Experimentally, unstrained Cu3SbS4 (famatinite, I-42m) has a density of 4.687 g/cm³ (299 K, X-ray density). Experimentally, unstrained Cu3SbS4 (tetragonal famatinite, I-42m) has a = 5.384, c = 10.762 Å (ceramic, 300 K, powder XRD). Within r2SCAN meta-GGA, famatinite (Cu₃SbS₄) (+1.5% biaxial strain parallel to (001)) is found to have a lattice parameter along the a axis of 5.452 Å, a lattice constant c of 10.53 Å, a D_calc of 4.675 g/cm3, a mean nearest-neighbour (NN) spacing of 2.316 Å, a shortest S–neighbor distance in the first coordination shell of 2.295 Å and a longest S–neighbour distance in the first coordination sphere of 2.447 Å.
Within r2SCAN meta-GGA, tetragonal Sr₂IrO₄ in I4/mmm is found to have a mean density of states in a window of roughly ±0.2 eV centred on E_F of 0.527 states/eV per atom.
Experimentally, Re (P63/mmc) has a Debye temperature of 415 K (calorimetric, low-temperature specific heat). Re in Fm-3m was studied in DFT (PBE), where its Debye temperature (elastic) equals 405.0 K.
Within DFT-LDA, tetragonal ordered PbTi₀.₅Zr₀.₅O₃ in P4/mmm is found to have a m_h* (harmonic average over directions) of 0.421 mₑ.
Measurements on unstrained CdPSe3 (rhombohedral, R-3) find a band gap of 2.28 eV. rhombohedral CdPSe₃ in R3̄ (+1% biaxial strain parallel to (0001)) was studied in HSE06@PBE, where its theoretical band-gap energy equals 1.9 eV.
Within DFT (PBE), tetragonal SmY₂O₄Cl in P4/mmm (at p = 3 GPa) is found to have a magnetic moment of 0.6 μB/atom.
monoclinic AgAu₃Cu₂Sn₂ in Pm (-3% biaxial strain parallel to (001)) was studied in DFT (PBE), where its longest Ag–neighbour distance in the first coordination sphere equals 3.080 Å and its out-of-plane strain normal to (001) equals 5.004 %.
As measured, GeTe (R3m) has a = 4.17, c = 10.71 Å (rhombohedral) and a density of 6.14 g/cm³. Within DFT (PBE), alpha-GeTe is found to have a lattice parameter along the a axis of 4.219 Å, a lattice constant c of 10.86 Å, a D_calc of 5.957 g/cm3, a mean nearest-neighbour (NN) spacing of 2.847 Å and a shortest Ge nearest-neighbor distance of 2.847 Å.
Within DFT (PBEsol), hexagonal TaNb₂CN₂ in P6̄m2 is found to have a lowest zone-centre optic mode frequency (negative when imaginary) of 134.1 cm⁻¹.
tetragonal Sc₂AlN₃ in I4/mmm ([110] axis strained uniaxially by +3%) was studied in r2SCAN meta-GGA, where its E_strained − E_unstrained equals 8.847 meV per atom and its uniaxial stress (tension positive) equals 8.582 GPa.
Within r2SCAN meta-GGA, CaGa2Se4 in I-4 is found to have a theoretical band-gap energy of 2.8 eV.
Within DFT (PBE), Cd2SnSe2Te in P3m1 (at 3 GPa) is found to have a mean density of states in a window of roughly ±0.2 eV centred on E_F of 0.137 states/eV per atom.